Simulation summary

Q: What does GGA-PBEsol give for SnGe2O6 (C2)?
A: The bulk elastic modulus is 28 GPa.

Q: What does MEAM (force field) give for trigonal TiNi3Al2 (P-3m1, #164)?
A: The bulk elastic modulus is 164 GPa.

Task: estimate the MACE-MPA-0 (machine-learned potential) result for orthorhombic FePd3 (Pmmm, #47).
Answer: bulk elastic modulus 165 GPa
As measured, FePd3 (atomically ordered cubic (Cu3Au type), Pm-3m) has a bulk modulus of 188 GPa (single crystal, high-pressure single-crystal neutron diffraction).

Task: estimate the PET-MAD-S 1.6+D3(BJ) (machine-learned potential) result for W3MoS2O6 (Cm).
Answer: bulk elastic modulus 114 GPa

Task: estimate the PET-MAD-S 1.6+D3(BJ) (machine-learned potential) result for Hf3Zr2S10 (C2/m).
Answer: bulk elastic modulus 38 GPa

Q: What does MACE-MPA-0+D3(BJ) (machine-learned potential) give for orthorhombic Li2CdSiO4 (C2221, #20)?
A: The bulk elastic modulus is 80 GPa.

Task: estimate the MACE-MPA-0 (machine-learned potential) result for monoclinic PtPdCo2SiGe3 (Pm, #6).
Answer: bulk elastic modulus 149 GPa

Q: What does MACE-MPA-0 (machine-learned potential) give for rhombohedral NaLiTaNbO6 (R3, #146)?
A: The bulk elastic modulus is 98 GPa.

Q: What does PET-OMat-S (machine-learned potential) give for orthorhombic Ti2NbVN4 (Pmmm, #47)?
A: The bulk elastic modulus is 274 GPa.

Q: What does PET-MAD-S 1.6+D3(BJ) (machine-learned potential) give for cubic Cs7KF8 (Fm-3m, #225)?
A: The bulk elastic modulus is 26 GPa.

Q: What does GGA-PBEsol give for cubic Si7C (P-43m, #215)?
A: The bulk elastic modulus is 110 GPa.

Task: estimate the PET-OMat-S (machine-learned potential) result for orthorhombic CuAg2TaS2Te2 (Cmm2, #35).
Answer: bulk elastic modulus 25 GPa

Q: What does GGA-PBEsol give for cubic KMnF3?
A: The bulk elastic modulus is 72 GPa.
In the lab, KMnF3 (Pm-3m) shows a bulk modulus of 64.9 GPa (adiabatic).

Task: estimate the GGA-PBE result for B3 ZnO.
Answer: bulk elastic modulus 131 GPa
Experimentally, ZnO (zincite, P63mc) has a bulk modulus of 141.1 GPa (adiabatic).

Q: What does LDA give for trigonal CsTlTiF6 (P3m1, #156)?
A: The bulk elastic modulus is 39 GPa.

Task: estimate the SevenNet-0 (machine-learned potential) result for CuAu-ordered Ga2PAs.
Answer: bulk elastic modulus 68 GPa